* BP containing 10^18.25 Be atoms/cm³, grown at 1100 °C and anion richness 1 (0 = anion-poor, 1 = anion-rich): VASP (PBEsol with hybrid band edges) base-10 logarithm of the hole concentration per cm³ 18.00, acceptor binding energy 0.0792 eV, log₁₀ of the concentration of compensating charges in cm⁻³ 15.87, dopant chemical potential relative to saturation -0.0179 eV
* RhZrTe4 (space group P2/m): r2SCAN+rVV10 volumetric mass density 6.96 g/cm³, atomization energy per atom 4.29 eV atom⁻¹, electronic density of states at the Fermi level N(E$_F$) 0.411 per eV per atom
* Ge: germanium with 1 B, 1 Sn and 2 H added, and 3 Ge removed, in charge state −1, structure 33dbb8: our DFT code (PBEsol) total energy change from the initial state -0.73 eV
* BAs (space group R3m): r2SCAN volumetric mass density 5.21 g/cm³, E$_{hull}$ (compound itself excluded from the hull) 25 meV atom⁻¹, atomization energy per atom 4.63 eV atom⁻¹; vs observed: BAs (zincblende, F-43m): density 5.22 g/cm³ (300 K)
* UBa$_2$Na$_2$O$_2$S$_4$ (space group No. 2): r2SCAN calculated min. direct gap 1.46 eV
* CsScTe2 (space group P63/mmc): r2SCAN+rVV10 volumetric mass density 5.09 g/cm³, E$_{hull}$ (compound itself excluded from the hull) -36 meV atom⁻¹, atomization energy per atom 3.99 eV atom⁻¹
* La3SbS3 (space group P213): HSE06 calculated band gap E$_g$ 1.5 eV
* Ni$_2$Mg (space group No. 194): r2SCAN volumetric mass density 6.11 g/cm³, E$_{hull}$ (compound itself excluded from the hull) -63 meV atom⁻¹, atomization energy per atom 3.84 eV atom⁻¹, electronic density of states at the Fermi level N(E$_F$) 1.05 per eV per atom
* NbIBr (space group No. 216): r2SCAN volumetric mass density 6.17 g/cm³, E$_{hull}$ (compound itself excluded from the hull) 94 meV atom⁻¹, atomization energy per atom 3.75 eV atom⁻¹
* InRh3V4O16 (space group P2/m): r2SCAN atomic volume 12 A^3/atom
* InRh$_2$Y$_2$ (space group No. 127): r2SCAN calculated band gap E$_g$ 0.0 eV
* hafnium disulfide (space group No. 186): vdW-DF-cx volumetric mass density 6.07 g/cm³; vs observed: HfS2 (P-3m1): density 6.03 g/cm³
* Sr2BiI (space group R-3m): r2SCAN+rVV10 magnetic moment per atom 0.0 Bohr magnetons per atom
* TiN on nitride planes Al·Al·Al·Al·Al·Al·Al·Al·Al·Al·Ga on GaN at −2.2% strain, Al in channel plane 4: our DFT code (PBE) (remark: planes in order from the GaN) n$_s$ 17.0 10¹²/cm², mean barrier height ⟨Φ$_B$⟩ 1.69 eV, min. buckling of a nitride atomic layer 0.61 Å, depth of the channel electron gas 17.4 Å, sub-band separation 0.338 eV
* Bi in Si(001) under +2% strain exposed to Sb at Δμ_Sb = −0.565 eV: r2SCAN γ 0.864 J/m2, potential at the clearing threshold -1.12 eV, mean surface stress ⟨f⟩ 0.0774 N/m, distance to the nearest phase transition 0.53 eV, E$_{seg}$ -1.98 eV
* ordered Rb$_{0.25}$Li$_{0.75}$NbO$_2$ (space group No. 164): r2SCAN formation energy -2.5 eV atom⁻¹
* Au$_2$Ca (space group No. 74): r2SCAN+rVV10 calculated band gap E$_g$ 0.0 eV
* Mg MOF-74 with Ca on 1 of six sites and H on its rings: our DFT code (PBE-D3) −ΔE$_{ads}$(PH$_3$) 60.2 kJ/mol, density (calc.) 0.898 g/cm³, LCD 11.1 Å, pore limiting diameter 10 Å
* InCo$_2$Tb (space group No. 51), (001) slab: RPBE E$_{ads}$ of CH$_3$ (RPBE) 0.83 eV, adsorption energy of atomic carbon at the GGA-RPBE level 3.02 eV, E$_{ads}$(C) − E$_{ads}$(CH$_3$) (RPBE) 2.19 eV
* LiSb$_3$O$_8$ (space group No. 65): r2SCAN+rVV10 volumetric mass density 6.22 g/cm³, E$_{hull}$ (compound itself excluded from the hull) 19 meV atom⁻¹, atomization energy per atom 4.44 eV atom⁻¹
* fluorite-type barium bromide (space group No. 225): HSE06 calculated band gap E$_g$ 5.8 eV
* H$_3$CO–Si(NH)–Si–CH$_3$ surface dimer under +1% strain: VASP (PBE, half hole) Si 2p chemical shift for the right-hand atom 0.11 eV
* barium arsenide (space group No. 63): r2SCAN+rVV10 volumetric mass density 4.72 g/cm³, E$_{hull}$ (compound itself excluded from the hull) 397 meV atom⁻¹, atomization energy per atom 3.52 eV atom⁻¹; vs observed: Ba3As2 (phase not stated): density 4.1 g/cm³ (288 K)
* Zr$_2$CeO$_6$ (space group No. 59): HSE06 calculated band gap E$_g$ 4.0 eV
* cubic niobium carbide, (100) slab: r2SCAN+rVV10 work function φ 3.7 eV; vs observed: NbC (Fm-3m): work function 4.02 eV (298 K)
* Ta$_2$N$_3$Cl (space group No. 12): r2SCAN magnetic moment per atom 0.0 Bohr magnetons per atom
* BaPd3 (space group Pm-3m), (110) surface: PBE (remark: perhaps lowered by a distortion) surface energy γ 0.3 J/m2
* BaAuBi (space group P63/mmc), (0001) surface: r2SCAN+rVV10 surface energy γ 0.8 J/m2
* potassium iodide (space group No. 194): r2SCAN+rVV10 atomic volume 43 A^3/atom; vs observed: KI (Fm-3m): volume 44.09 Å³/atom (diffraction)
* β-platinum dioxide (space group No. 58), (110) slab: r2SCAN surface energy γ 1.5 J/m2
* orthorhombic barium metasilicate: r2SCAN+U ΔSCF, scaled to measurement energy of the first 4f → 5d absorption band of Eu²⁺ 2.92 eV, energy of the radiative 5d → 4f transition of divalent europium 1.81 eV
* crystal of CuGaO$_2$ grown at anion share 0.25, copper share 0.5 and a temperature of 800 °C, with magnesium doping of 10^20.48 per cm³: our DFT code (r2SCAN) base-10 logarithm of the hole concentration per cm³ 19.00, log₁₀ of the concentration of compensating charges in cm⁻³ 12.84